DFT results

Ra2SrCaBr8 (C2/m), +2% uniaxial strain along [010] / PBEsol (remark: without LO-TO splitting) / top zone-centre optical mode: 159 1/cm
barium iron indium oxide Ba2FeInO6 (Fm-3m) / MACE-MPA-0 (machine-learned potential) (remark: not the ground state) / longitudinal acoustic velocity (polycrystalline average): 5.400 km s⁻¹ / polycrystalline transverse sound velocity: 2.972 km s⁻¹ / θD^el: 408.1 K
L12 AuNi3 / HSE06 / lowest optical phonon frequency at Γ (imaginary shown as negative): 141.8 1/cm
TiPS (P4/nmm), on the lattice of ZrPS / LDA (VWN) / density of states N(E) averaged over approximately EF ± 0.2 eV: 0.522 states/eV per atom
tantalum niobium hafnium nitride Ta2NbHfN4 (Pmm2) / HSE06 / cell volume per atom: 11 Å³/atom
GaAlPAs (R3m), -3% uniaxial strain along [0001] / PBEsol / strain energy Es: 8.803 meV per atom / uniaxial normal stress (compression negative): -4.244 GPa
intermetallic Zn3In (P6_3/mmc) / r²SCAN+SOC / cell volume per atom: 18 Å³/atom
Si3Ge2Sn (I-4m2), -3.6% uniaxial strain along [001], other dimensions held / GFN1-xTB (tight binding) / lowest optical phonon frequency at Γ (imaginary shown as negative): 40.12 1/cm
L12 Ni3Fe (Pm-3m), +1.2% biaxial strain in the (001) plane / r2SCAN / volumetric mass density: 8.782 g/cm³ / average distance from each atom to its closest neighbor: 2.483 angstrom / shortest Ni–X distance (X in the first shell): 2.483 angstrom / distance from nickel to the furthest atom in its first coordination sphere: 2.515 angstrom / out-of-plane strain normal to (001): -1.316 %
AlCu3 (R-3m) / PBEsol / cell volume per atom: 12 Å³/atom
intermetallic TaNbPd4 (C2/m) / mBEEF / cell volume per atom: 15 Å³/atom
HfTiAuCu (P4mm) / HSE06 / calculated bandgap: 0.0 eV
KSrMg4 (F-43m) / PBEsol (remark: without LO-TO splitting) / top zone-centre optical mode: 230 1/cm
strontium ruthenium cadmium hydride SrRuCdH6 (R3m) / PBE0 / calculated Eg^dir: 4.425 eV
CaPbSO6 (P312) / PET-MAD-S 1.6 (machine-learned potential) (remark: without LO-TO splitting) / top zone-centre optical mode: 713 1/cm
GeSi6C (R3m), +0.8% uniaxial strain along [1-100] / PET-OMat-S (machine-learned potential) / strain energy Es: 0.469 meV per atom / uniaxial normal stress (compression negative): 1.089 GPa
intermetallic Hf5Hg (P4/mmm) / LDA / formation enthalpy: -0.1 eV per atom
BaCu2Bi2 (P4/nmm) / HSE06 / c44: 26.28 GPa / VRH Poisson's ratio: 0.318 / longitudinal acoustic velocity (polycrystalline average): 3.031 km s⁻¹ / polycrystalline transverse sound velocity: 1.566 km s⁻¹ / θD^el: 176.6 K
intermetallic PdNi2AgCu2 (Cmmm) / PBEsol / net spin moment: 0.1 μ_B/atom
fluorite-type cobalt disilicide, +6.75% shear strain between [110] and [001] / AM05 / density of states N(E) averaged over approximately EF ± 0.2 eV: 0.354 states/eV per atom / average Fermi velocity: 7.095 10⁵ m/s
Na2AgTlBr6 (R3) / GAM / cell volume per atom: 32 Å³/atom
zinc indium oxide Zn3In2O6 (R3m), +3% biaxial strain in the (0001) plane, other dimensions held / HSE06 / calculated bandgap: 2.2 eV [experiment: unstrained Zn3In2O6 (lamellar, wurtzite-type ZnO slabs interspersed with InO3 lamella, R-3m): band gap = 2.6 eV]
SnGe6C (P3m1) / GFN1-xTB (tight binding) / cell volume per atom: 22 Å³/atom
barium trisulfide (BaS3) (Aea2) / DD-RSH-CAM / calculated Eg^dir: 2.807 eV [experiment: BaS3 (P-421m): optical gap = 2.6 eV (give or take 0.1, at room temperature, from a Tauc plot of transmittance, on a polycrystalline film)]